DFT results

| Crystal | Symmetry | System | Method | Remark | Result | experiment |
|---|---|---|---|---|---|---|
| (010) FeNi2Pd3 surface | Cmmm | - | DFT (r2SCAN) | - | surface energy 1.89 J/m² | - |
| RhTaO4 | Pca21 | - | HSEsol | - | calculated band gap 2.98 eV | - |
| Ba2Ge | Fm-3m | - | DFT (r2SCAN) | - | density 4.47 g/cm³; energy above competing phases 37 meV/atom; cohesive energy 3.25 eV/atom | - |
| Ba3Si2Te6 | R-3c | (0001) surface | DFT (r2SCAN) | - | surface energy 0.29 J/m² | - |
| NbCoSi2 | Pbam | - | DFT (r2SCAN) | the magnetic order is undecided | net magnetic moment 0.06 μB per atom | - |
| Ba6Cd2As2S5 | R-3m | - | r2SCAN+rVV10 | - | net magnetic moment 0.00 μB per atom | - |
| Mg2RhSnSbO8 | C2 | - | hybrid DFT (HSE06) | - | volume 11.7 Å³ per atom | - |
| TlAg31S16 | Amm2 | - | a learned potential, harmonic, on a structure that the potential relaxed and DFT didn't | - | lowest optical phonon at Γ (negative if imaginary) by a learned potential -21 cm⁻¹; highest phonon at Γ without the LO shift by a learned potential 327 cm⁻¹; lowest phonon among the waves that double the cell (negative if imaginary) by a learned potential -20 cm⁻¹; most imaginary phonon (negative, or 0 if there is none) by a learned potential -21 cm⁻¹; top of the phonon spectrum by a learned potential 328 cm⁻¹ | - |
| NaLa(O2)2 | Pc | - | hybrid DFT (HSE06) | - | calculated least direct gap 5.30 eV | - |
| ZrRh2Bi | I4/mmm | (110) surface | DFT-PBEsol | - | work function 4.26 eV | - |
| Mn2SbTe | I-42d | - | the study of a magnetic slab (r2SCAN) | - | rise of the most magnetic element's moment at the face 0.00 μB | - |
| Fe2AlN3 | P3m1 | - | r2SCAN+rVV10 | - | volume 10.8 Å³ per atom | - |
| radium oxide | Fm-3m | - | DFT (r2SCAN) | - | shear modulus 32 GPa; Young's modulus 83 GPa | - |
| (11-1) CoOsSiP7 surface | Pc | no spin | DFT (r2SCAN) | may be polar | surface energy 1.35 J/m² | - |
| (001) V2Si2O8(OH)2·H2O surface | P21212 | - | r2SCAN+U+rVV10 | - | ionization potential 7.44 eV | - |
| Cs5Sc12O8N8 | P2/m | - | r2SCAN+rVV10 | - | density 3.28 g/cm³; energy above competing phases 35 meV/atom; cohesive energy 6.00 eV/atom; states at Fermi level 0.10 per eV per atom | - |
| FeSi14H12 | P3 | - | DFT (r2SCAN) | - | net magnetic moment 0.00 μB per atom | - |
| MnFeNi4Rh2 | P4/mmm | neutral iron monovacancy | DFT (r2SCAN) | - | change of the net moment by a vacancy -2 μB | - |
| TaNbO5 | Pnma | - | DFT (r2SCAN) | - | bulk modulus 186 GPa | - |
| (21-1) Sr2HfTiO6 surface | P21/c | - | DFT (r2SCAN) | - | surface energy 1.27 J/m² | - |
| (112) SrPdIn2 surface | Cmcm | - | DFT (r2SCAN) | - | surface energy 0.78 J/m² | - |
| Sr8O7(O2) | C2/c | (10-1)-oriented surface | DFT (r2SCAN) | - | surface energy 0.63 J/m² | - |
| decafluorobiphenyl | Fdd2 | - | r2SCAN+rVV10 | - | formation energy -0.83 eV per atom | - |
| KNaHfGeO5 | P21 | - | hybrid DFT (HSE06) | - | calculated least direct gap 5.34 eV | - |
| Re5B6 | Cmmm | - | DFT (r2SCAN) | - | density 15.59 g/cm³; energy above competing phases 386 meV/atom; cohesive energy 6.81 eV/atom; states at Fermi level 0.55 per eV per atom | - |
| Cs15AgPd8I16Cl32 | C2 | (11-1) surface | DFT (r2SCAN) | - | surface energy 0.12 J/m² | - |
| Ag2PtS3 | C2/m | - | r2SCAN+rVV10 | - | shear modulus 16 GPa; Young's modulus 44 GPa | - |
| α-zirconium monosilicide | Pnma | - | DFT-PBEsol | - | volume 17.3 Å³ per atom | volume = 17.41 Å³/atom (diffraction) |
| sodium hexatitanate | C2/m | - | hybrid DFT (HSE06) | - | calculated least direct gap 4.70 eV; density 3.53 g/cm³; energy above competing phases -8 meV/atom | band gap = 3.5 eV (powder) |
| Ta5N6 | C2/m | slab: large | DFT (r2SCAN) | - | adsorption energy of H by r2SCAN -0.33 eV | - |
| NiCu3 | Cmmm | - | DFT (r2SCAN) | - | formation energy 0.06 eV per atom | - |
| K8HC13O(OH)7 | P-1 | - | r2SCAN+rVV10 | - | bulk modulus 39 GPa | - |